Simulation summary

1. Cr$_{2}$Ta$_{2}$C$_{3}$ in C2/m: DFT-PBEsol electronic density of states near the Fermi level (within about 0.2 eV) 0.476 states/eV per atom, G$_{VRH}$ 172.9 GPa, VRH Young's modulus 427.2 GPa, ν (Hill average) 0.235, polycrystalline longitudinal sound velocity 6.684 km s⁻¹, transverse elastic wave velocity in the polycrystal 3.933 km s⁻¹
2. Ru$_{3}$Ag$_{2}$Mn$_{7}$ in P3m1: DFT-PBEsol mass density 10.19 g cm⁻³, mean nearest-neighbour (NN) spacing 2.461 Å, cell length a 2.604 Å, c-axis lattice parameter 25.07 Å, Mn-site bond length averaged over the 12 nearest neighbours 2.567 Å
3. Ag$_{2}$Cr$_{3}$NbS$_{8}$ in R$\bar{3}$m, 120° magnetic order: DFT (LDA) largest local spin magnetic moment μ$_{spin}$ 2.401 μB, E − E(FM start) 27.27 meV per Cr atom
4. CsKSnF$_{6}$ in P312: DFT-HSE06 mean atomic volume 23 Å³ per atom
5. La$_{3}$Mg$_{4}$Lu in P4/mmm: DFT-r2SCAN mean atomic volume 30 Å³ per atom
6. C$_{10}$Cl$_{8}$ in P2$_{1}$/c: HSE06+D3 mean atomic volume 19 Å³ per atom [expt.: volume 17.53 Å³/atom (100 K, diffraction)]
7. HfVS$_{4}$ in C2/m, constrained to the HfSnS$_{4}$ lattice: rev-vdW-DF2 net spin moment 0.2 Bohr magnetons per atom
8. Sc$_{6}$IrCo$_{5}$ in Cmmm, +3% [001] uniaxial strain: DFT-HSE06 calculated band gap 0.0 eV
9. BeZn$_{3}$S$_{2}$Se$_{2}$ in R3m: TPSSh calculated smallest valence-to-conduction band gap at the same k-point 2.779 eV
10. In$_{2}$Ga$_{5}$PAs$_{6}$ in R3m: DFT-r2SCAN hole effective mass (harmonic mean over directions) 0.130 m₀
11. Bi$_{2}$Ge$_{2}$Se$_{7}$ in C2/m: mTASK calculated band gap 0.4 eV
12. Nb2MoVS8 in Pmm2: rVV10 net spin moment 0.2 Bohr magnetons per atom
13. Hf$_{4}$MnPd$_{3}$ in P4/mmm, constrained to the Ti$_{4}$MnPd$_{3}$ lattice: DFT-r2SCAN elastic stiffness coefficient c$_{44}$ 105.6 GPa
14. PtCuSn$_{6}$ in R$\bar{3}$: DFT-PBEsol mass density 8.590 g cm⁻³, mean nearest-neighbour (NN) spacing 2.628 Å, cell length a 6.364 Å, c-axis lattice parameter 16.05 Å, Cu-site bond length averaged over the 6 nearest neighbours 2.623 Å
15. orthorhombic BeSiN$_{2}$: DFT-HSE06 calculated band gap 6.5 eV
16. WIr$_{2}$Co in I4/mmm, two-up, two-down spin sequence: DFT-r2SCAN calculated band gap 0.0 eV